Crystal & Space group & Theory & Volume [A^3/atom] & measured \\
\hline
ScHf3N2 & P-3m1 & revTPSS & 15.4 & - \\
Ta2CrRu & Fm-3m & DFT-r2SCAN & 15.1 & - \\
Hf2Ti2N3 & R-3m & DFT-r2SCAN & 12.0 & - \\
Ag8Cd3AuGe4Te12Se4 & Cm & r²SCAN+rVV10 & 29.8 & - \\
PrCuS₂ & P2₁/c & r²SCAN+rVV10 & 20.0 & volume 20.10 Å³/atom (diffraction) \\
AgAl$_3$As$_2$Se$_2$ & #115 & DFT-r2SCAN & 23.7 & - \\
Li$_2$SrSiS$_4$ & #121 & DFT-HSE06 & 20.4 & - \\
CoIr$_8$ & #139 & DFT-r2SCAN & 13.9 & - \\
Sn(SCN)F & #62 & HSE06+D3 & 19.3 & - \\
Hf$_3$TlC$_2$ & #194 & r²SCAN+rVV10 & 15.8 & - \\
Na$_2$SiAs$_2$ & #72 & rev-vdW-DF2 & 24.0 & - \\
Y$_2$CdGe$_2$ & #127 & DFT-r2SCAN & 22.4 & - \\
Ba$_2$Ni$_5$Ge$_4$ & #12 & r²SCAN+rVV10 & 18.8 & - \\
TmPdGa2 & Cmcm & DFT-r2SCAN & 17.8 & volume 17.85 Å³/atom (diffraction) \\
Ag$_2$BeSnSeS$_3$ & #8 & r²SCAN+rVV10 & 21.6 & - \\
Sr$_8$Pd$_{23}$TaO$_{32}$ & #44 & DFT-r2SCAN & 12.6 & - \\
HoTaO4 & C2/c & DFT-r2SCAN & 12.1 & - \\
Y$_2$NiGaSn$_5$ & #38 & DFT-PBEsol & 23.1 & - \\
HfGeTe$_4$ & #36 & HSE06+D3 & 27.2 & volume 29.03 Å³/atom (290 K, diffraction) \\
BaHfSe$_3$ & #2 & r²SCAN+rVV10 & 28.3 & - \\
NiIrGe$_2$ & #11 & DFT-r2SCAN & 14.7 & - \\
Bi$_3$TaO$_7$ & #20 & DFT-r2SCAN & 14.9 & - \\
fluorite-type RaF$_2$ & - & DFT-HSE06 & 21.9 & volume 21.52 Å³/atom (diffraction) \\
AgCuZnGeTe4 & I-4 & r²SCAN+rVV10 & 28.4 & - \\